Computed values

Sc3VRu4 [R-3m], (0001)-plane biaxial strain: -1.5% | DFT-PBEsol | density of states within about 0.2 eV of the Fermi energy 0.557 states/eV per atom | strain energy 6.108 meV atom⁻¹ | average of the two in-plane principal stresses (tension taken as positive) -4.266 GPa
AgCu7 [Fm-3m] | DFT (LDA) | density of states within about 0.2 eV of the Fermi energy 0.305 states/eV per atom
RuCoAl2 [P4/mmm] | DFT-r2SCAN | density of states within about 0.2 eV of the Fermi energy 0.559 states/eV per atom | mean magnitude of the group velocity on the Fermi surface 4.526 10⁵ m/s
C15 ZrFe2, with the lattice vectors of NpFe2 | HISS | density of states within about 0.2 eV of the Fermi energy 0.435 states/eV per atom | spin polarization P close to the Fermi level 26.46 % | highest spin moment of any atom 2.796 μB [experiment: ZrFe2 (Fd-3m): ordered moment = 2.11 μB (for Fe, leaving out a diffuse negative magnetisation, at 4.2 K, by polarised neutron diffraction, on a single crystal)]